{"compound": "LiZnAs", "space_group": "P63mc", "method": "DD-RSH-CAM", "calculated bandgap [eV]": 1.3, "expt.": "LiZnAs (F-43m): band gap 1.5 eV (direct)"}
{"compound": "MgCd3SSe3", "space_group": "R3m", "method": "r2SCAN", "electron effective mass m* [mₑ]": 0.14}
{"compound": "AlPt2Pd2", "space_group": "C2/m, No. 12", "system": "in the Ni2Pt2Al lattice", "method": "MACE-MPA-0 (machine-learned potential)", "remark": "without LO-TO splitting", "maximum zone-center phonon frequency (no LO-TO splitting) [1/cm]": 308}
{"compound": "cotunnite HfO2", "system": "-3% uniaxial deformation along [010]", "method": "PBEsol", "lowest zone-center optical phonon frequency (negative if imaginary) [1/cm]": 91.17, "one-third of the trace of the high-frequency dielectric tensor": 5.800, "zero-frequency electronic refractive index (directional average)": 2.408, "expt.": "unstrained HfO2 (phase not stated): electronic permittivity 4 (refractive index squared), refractive index 1.95 (infrared)"}
{"compound": "Nb2ZrC2", "space_group": "Immm, No. 71", "method": "PET-MAD-S 1.6 (machine-learned potential)", "remark": "without LO-TO splitting", "maximum zone-center phonon frequency (no LO-TO splitting) [1/cm]": 599}
{"compound": "Al6P5As", "space_group": "C222", "system": "at 3 GPa", "method": "DD-RSH-CAM", "calculated Eg^dir [eV]": 2.244}
{"compound": "AgBSSe", "space_group": "I212121", "method": "r²SCAN+D4", "static k value": 10}
{"compound": "SnHfS2Te2", "space_group": "P3m1, No. 156", "system": "+2% uniaxial deformation along [11-20]", "method": "r²SCAN+D3(BJ)", "lowest zone-center optical phonon frequency (negative if imaginary) [1/cm]": 15.75}
{"compound": "Ta2Y3La2O12", "space_group": "C2/m, No. 12", "method": "HISS+SOC", "remark": "doubtful: a missing or small moment may come from starting with too little spin, or none", "DOS within ~0.4 eV of EF [states/eV per atom]": 0.079}
{"compound": "AlCoMn2", "space_group": "F-43m, No. 216", "system": "+3% biaxial (110) strain at constant perpendicular cell length", "method": "PET-OMat-S+D3(BJ) (machine-learned potential)", "remark": "without LO-TO splitting", "maximum zone-center phonon frequency (no LO-TO splitting) [1/cm]": 356}
{"compound": "Sr2CuZn", "space_group": "R3m", "system": "+3.6% uniaxial strain along [11-20]", "method": "HSE06", "remark": "without LO-TO splitting", "maximum zone-center phonon frequency (no LO-TO splitting) [1/cm]": 152}
{"compound": "Mg3AsCl3", "space_group": "Pm-3m, No. 221", "method": "r2SCAN", "E_form [eV/atom]": -1.6}
{"compound": "Mg2Sr2SiGe", "space_group": "P4mm, No. 99", "method": "rSCAN", "remark": "doubtful: it includes the strain energy of another functional's geometry", "E_form [eV/atom]": -0.6}
{"compound": "Cu4Zr2Si3Ge", "space_group": "Amm2, No. 38", "method": "r2SCAN", "E_form [eV/atom]": -0.5}
{"compound": "zincblende CdS", "system": "+1.6% uniaxial deformation along [111]", "method": "PET-OMat-S (machine-learned potential)", "average volume per atom [Å³/atom]": 26, "expt.": "unstrained CdS (F-43m): volume 24.81 Å³/atom (diffraction)"}
{"compound": "PbSe2O6", "space_group": "P2_1/c, No. 14", "method": "PBEsol+D3(BJ)", "average volume per atom [Å³/atom]": 16}
{"compound": "Hg2Ge2P3Sb", "space_group": "C2, No. 5", "method": "LDA", "E_form [eV/atom]": 0.0}
{"compound": "ZnSrO2", "space_group": "R-3m, No. 166", "system": "+1% (10-10) biaxial strain", "method": "vdW-DF", "E_strain [meV/atom]": 1.549, "mean biaxial stress (tension positive) [GPa]": 1.300}
{"compound": "SnMgPb2Se4", "space_group": "P2/m, No. 10", "system": "+0.75% uniaxial deformation along [010]", "method": "HSE06", "calculated Eg^dir [eV]": 0.233}
{"compound": "YNa2SbTe4", "space_group": "P2/m, No. 10", "method": "LDA", "remark": "doubtful", "electron effective mass m* [mₑ]": 0.17}
{"compound": "Al3CuMg3Si2", "space_group": "P-62m, No. 189", "method": "rSCAN", "DOS within ~0.2 eV of EF [states/eV per atom]": 0.275}
{"compound": "AlGa2As3", "space_group": "P3m1, No. 156", "system": "pressure: 2 GPa", "method": "r2SCAN", "average volume per atom [Å³/atom]": 22}
{"compound": "Co3GeAl2", "space_group": "P4/mmm, No. 123", "method": "PBEsol", "average volume per atom [Å³/atom]": 11}
{"compound": "HgBa2O2Br2", "space_group": "C2/m, No. 12", "system": "-1.2% uniaxial deformation along [001]", "method": "PBEsol", "static k value": 10}